Calculated properties

DFT (PBE) run on TiGa₂ (P6/mmm, hexagonal) finished: magnetic moment per atom = 0.11 μB per atom
DFT (PBEsol) run on TiIrNiAl (P4mm, tetragonal) (remark: without LO-TO splitting) finished: top zone-centre optical mode = 356 cm^-1
vdW-DF-cx run on AlTi (P6₃/mmc, hexagonal) finished: DOS within ~0.2 eV of E_F = 1.159 states/eV per atom, avg. Fermi velocity v_F = 3.051 10⁵ m/s
DFT (LDA) run on delafossite copper gallium oxide (R3̄m, rhombohedral) finished: atomic volume = 10.6 Å³ per atom; vs lab value: volume 11.32 Å³/atom (diffraction)